| Formula | Space group | Theory | Remark | Result | experiment |
|---|---|---|---|---|---|
| malayaite (CaSnSiO5) | - | r²SCAN0 | - | mean atomic volume 12.1 Å³/atom | volume = 12.13 Å³/atom (300 K, diffraction) |
| Tl2O | R-3m | PBE0 | - | mean atomic volume 24.1 Å³/atom | volume = 22.51 Å³/atom (diffraction) |
| clausthalite (PbSe) | - | r²SCAN0 | - | ion-clamped dielectric constant 14.5 | electronic permittivity = 23 (1e+17 carriers per cm³, 298 K, bulk n-type, oscillator fit, far-infrared reflectivity) |
| cubic Laves phase HoRh2 | - | r²SCAN0 | - | formation energy per atom -0.95 eV atom⁻¹ | - |
| hübnerite (MnWO4) | - | DFT-HSE06 | the highest polar mode's | TO(Γ) frequency 877 cm^-1 | - |
| orthorhombic EuF3 | - | revPBE+D3 | - | local spin moment on Eu 5.94 μ_B | - |
| L21 Co2TiAl | - | vdW-DF3-opt2 | - | formation energy per atom -0.64 eV atom⁻¹ | formation enthalpy = -220 kJ/mol (powder, 298 K, high-temperature direct synthesis calorimetry) |
| CsSmGeSe4 | P2_12_12_1 | DFT (LDA) | 4f levels left out | computed smallest direct band-gap energy E_g,dir 1.54 eV | band gap = 2.2 eV |
| perovskite BaSnO3 | - | HSEsol | - | formation energy per atom -2.37 eV atom⁻¹ | - |
| TaCl5 | C2/m | SCAN | - | mean atomic volume 27.4 Å³/atom | volume = 26.38 Å³/atom (193 K, diffraction) |
| zinc-blende AlAs | - | revPBE | - | longitudinal sound speed 5.76 km/s; shear wave velocity 3.35 km/s; Debye temp. 381 K | longitudinal speed of sound = 5.7 km/s (approximate, derived from GaAs/AlAs superlattice line frequencies with elastic model, along growth axis, Raman folded acoustic phonons), Debye temperature = 417 K (sphalerite) |
| HoFeO3 | Pnma | DFT (LDA) | - | length of lattice vector a 5.434 Å; b lattice parameter 7.187 Å; unit-cell edge length c 4.960 Å | a = 5.591, b = 7.602, c = 5.278 Å (orthorhombic perovskite, 300 K, Pnma setting, powder X-ray diffraction, on the paper's own axes) |